crystal	symmetry	functional	mean atomic volume [Å³/atom]	observed
PdAuZnGa	P4/nmm	DFT (r2SCAN)	15.2	-
Na4CO4	C2/c	DFT (r2SCAN)	11.2	-
CuIrO2	R-3m	DFT (r2SCAN)	12.2	-
KScS2	R-3m	DFT-PBE	23.3	volume = 22.76 Å³/atom (292 K, diffraction)
RuIrP	F-43m	DFT (r2SCAN)	14.1	-
TaVO5	P2_1/c	r2SCAN+rVV10	15.8	TaVO5 (Pnma): volume = 16.19 Å³/atom (diffraction)
Mg3HgTe4	P-43m	r2SCAN+rVV10	32.9	-
Sr4Ca2Se3Cl6	C2/m	r2SCAN+rVV10	28.1	-
HfAlB4	P6/mmm	DFT (r2SCAN)	9.2	-
AgCuI2	P-3m1	HSE06+D3	28.1	-
RbIrGe	P4/nmm	DFT-PBE	32.9	-
RhTeBr	P-3m1	vdW-DF-cx	24.0	-